As measured, HgS (F-43m) has a volume of 25.05 Å³/atom (diffraction).
Task: estimate the PET-OMat-S (machine-learned potential) result for β-HgS in F-43m.
Answer: atomic volume 27.0 A^3/atom

In the lab, Fe3Pt (Pm-3m) shows a volume of 12.97 Å³/atom (diffraction).
Q: What does MEAM (force field) give for L12 Fe3Pt in Pm-3m?
A: The atomic volume is 12.6 A^3/atom.

Q: What does PBEsol give for cubic CsSnBr3 in Pm-3m?
A: The atomic volume is 38.3 A^3/atom.

Q: What does PBEsol give for the Rh-Cu-Al compound RhCuAl4 in I422?
A: The atomic volume is 14.9 A^3/atom.

Experimentally, InP (F-43m) has a volume of 25.41 Å³/atom (diffraction).
Q: What does LDA give for ZB indium phosphide?
A: The atomic volume is 24.6 A^3/atom.

In experiments on GaP (F-43m), the volume is 20.24 Å³/atom (diffraction).
Q: What does PET-MAD-S 1.6 (machine-learned potential) give for zinc blende gallium phosphide?
A: The atomic volume is 20.2 A^3/atom.

In experiments on AlF3 (R-3c), the volume is 10.90 Å³/atom (diffraction).
Task: estimate the PBE result for ReO3-type aluminum fluoride.
Answer: atomic volume 12.2 A^3/atom

Q: What does AM05 give for the ruthenium aluminum germanide Ru2AlGe in P4/mmm?
A: The atomic volume is 13.2 A^3/atom.

Task: estimate the PBEsol result for the beryllium lead phosphide BePbP2 in R3m.
Answer: atomic volume 20.7 A^3/atom

Q: What does r²SCAN+D3(BJ) give for Bi1 Sb5 Te9 in Cm?
A: The atomic volume is 33.1 A^3/atom.

Task: estimate the PBE result for the magnesium tin oxide MgSn2O3 in P2_1/m.
Answer: atomic volume 15.5 A^3/atom

Q: What does MACE-MPA-0+D3(BJ) (machine-learned potential) give for As2 In3 Sb1 in Cmc2_1?
A: The atomic volume is 30.5 A^3/atom.

Task: estimate the PBE+D3(BJ) result for PtPBr in P3m1.
Answer: atomic volume 21.0 A^3/atom

Task: estimate the PBE result for Ge1 Si3 Ta1 Ti1 in C2.
Answer: atomic volume 14.9 A^3/atom

Task: estimate the PBE result for the strontium titanium tin oxide Sr2TiSnO6 in Fm-3m.
Answer: atomic volume 13.0 A^3/atom

In the lab, BAsO4 (I-4) shows a volume of 11.26 Å³/atom (diffraction).
Q: What does SevenNet-0+D3(BJ) (machine-learned potential) give for cristobalite-type BAsO4 in I-4?
A: The atomic volume is 11.7 A^3/atom.

Q: What does PW91 give for Co2RhAl3 in P-3m1?
A: The atomic volume is 12.4 A^3/atom.

As measured, TaSe2 (P63/mmc) has a volume of 21.58 Å³/atom (diffraction).
Task: estimate the optB86b-vdW result for tantalum diselenide in P6_3/mmc.
Answer: atomic volume 21.8 A^3/atom

Q: What does r2SCAN give for ordered ScAs0.25P0.75 in Pm-3m?
A: The atomic volume is 19.3 A^3/atom.

Task: estimate the PBE result for ordered CdS0.2Te0.8 in Cm (remark: doubtful: it relaxed to a cell whose proportions differ from the given one's by over 8%).
Answer: atomic volume 33.8 A^3/atom

Q: What does PET-OMat-S (machine-learned potential) give for Ge3 Si1 Sn2 in Cm?
A: The atomic volume is 27.1 A^3/atom.

Task: estimate the PBE result for the Au-Co-Ni-Sn compound AuCo2NiSn4 in P2/m.
Answer: atomic volume 19.1 A^3/atom

Task: estimate the optB88-vdW result for TaTi in Pm-3m.
Answer: atomic volume 17.4 A^3/atom

Q: What does SevenNet-0 (machine-learned potential) give for Bi4Te2Se in R-3m?
A: The atomic volume is 34.7 A^3/atom.

Q: What does LDA give for tin disulfide in Fdd2 (remark: doubtful: it relaxed to a cell whose proportions differ from the given one's by over 8%)?
A: The atomic volume is 25.1 A^3/atom.

In the lab, Mg3Sb2 (P-3m1) shows a volume of 26.18 Å³/atom (diffraction).
Task: estimate the PET-MAD-S 1.6 (machine-learned potential) result for Mg3Sb2 in C2/m.
Answer: atomic volume 26.1 A^3/atom

Task: estimate the PBEsol result for ordered Hf0.5Zr0.5C in Pmmn.
Answer: atomic volume 12.5 A^3/atom

When YSb (Fm-3m) is measured, the volume is 29.28 Å³/atom (diffraction).
Q: What does PBEsol give for rock-salt YSb in Fm-3m?
A: The atomic volume is 28.6 A^3/atom.

Task: estimate the PBEsol result for NaLi3Ga4S8 in P-4.
Answer: atomic volume 21.0 A^3/atom

Experimentally, MoB2 (P6/mmm) has a volume of 8.27 Å³/atom (diffraction).
Q: What does PBEsol give for alpha-molybdenum diboride in P6/mmm?
A: The atomic volume is 8.6 A^3/atom.

Q: What does PBEsol give for the nickel copper silver telluride Ni4CuAgTe8 in F-43m?
A: The atomic volume is 22.9 A^3/atom.

In experiments on Zr (P63/mmc), the volume is 23.28 Å³/atom (diffraction).
Task: estimate the PBEsol result for alpha-Zr in P63/mmc.
Answer: atomic volume 22.5 A^3/atom